PET-OMAD-S (machine-learned potential) predicts that LaNiBN (#129) has a volume of 12.8 Å³/atom. When LaNiBN (P4/nmm) is measured, the volume is 13.29 Å³/atom (diffraction).

r²SCAN+rVV10 gives Ti₆O (#162) a volume of 15.1 Å³/atom. Experimentally, it has a volume of 15.43 Å³/atom (diffraction).

GGA-PBEsol gives TaNb₄N₅ (#38) a volume of 10.7 Å³/atom.

LDA gives TiZn2Si (P4/mmm) (+2% biaxial strain in the (001) plane) a volume of 13.7 Å³/atom.

GGA-PBEsol predicts that Be₄ZnCd₃Se₈ (#1) has a volume of 21.1 Å³/atom.

TM predicts that Na₂Li₂SnO₄ (#12) (remark: doubtful: the cell isn't fully relaxed) has a volume of 11.8 Å³/atom.

r²SCAN+SOC predicts that Zn2STe (I-42d) has a volume of 23.7 Å³/atom.

HSE predicts that FePb₂ (#136) (remark: not the ground state; doubtful: the cell isn't fully relaxed) has a volume of 27.2 Å³/atom.